WMoO₆ (space group P4cc)
functional: DFT (PBEsol)
remark: doubtful
electron effective mass: 0.24 m0

Cs2ClBr (space group P4/mmm), +1.2% biaxial strain in the (001) plane
functional: DFT (PBEsol)
cell volume per atom: 36.6 A^3/atom

AgSbCl₄ (space group C2/m), ε_biax = +3% in the (100) plane
functional: PET-OMAD-S+D3(BJ) (machine-learned potential)
cell volume per atom: 25.2 A^3/atom

ZrHfS₂Se₂ (space group P-3m1)
functional: MACE-MPA-0 (machine-learned potential)
remark: doubtful: it includes the strain energy of another functional's geometry
formation energy per atom: -1.40 eV/atom

2H-LiNbS₂, pressurized to 8 GPa
functional: DFT (PBEsol)
cell volume per atom: 14.3 A^3/atom
lab value: LiNbS2 (P63/mmc) at ambient pressure: volume = 15.49 Å³/atom (diffraction)

Pb2BeS2Se (space group P3m1)
functional: PET-OMAD-S (machine-learned potential)
cell volume per atom: 21.9 A^3/atom

SrGd₂Se₄ (space group I-42d)
functional: PBE+U
largest single-site spin moment (m_max): 6.880 μ_B

Ba₂AgAuBi₂ (space group P-6m2), uniaxially strained by -3% along [0001]
functional: B3LYP
calculated VBM–CBM gap: 0.00 eV

Hf₂Ti₃Mo₃N₈ (space group Pm)
functional: DFT (PBE)
density of states within about 0.4 eV of the Fermi energy: 0.373 states/eV per atom

Au₃Ag₃Sn₂ (space group P-6m2)
functional: MACE-MPA-0 (machine-learned potential)
formation energy per atom: -0.06 eV/atom

barium ferroniobate (space group P4/mmm), P4/mmm configuration, 33% heteroatomic pairs
functional: PET-OMat-S (machine-learned potential)
cell volume per atom: 14.0 A^3/atom

TiSeTe (space group P3m1)
functional: PBE+D3(BJ)
calculated density: 6.118 g/cm3
average distance from each atom to its closest neighbor: 2.607 angstrom
lattice parameter a: 3.579 angstrom
unit-cell parameter c: 6.227 angstrom
average Ti-site bond length (6 nearest neighbors): 2.648 angstrom
lab value: TiSeTe (CdI2 type, P-3m1): density = 5.79 g/cm³ (X-ray diffraction)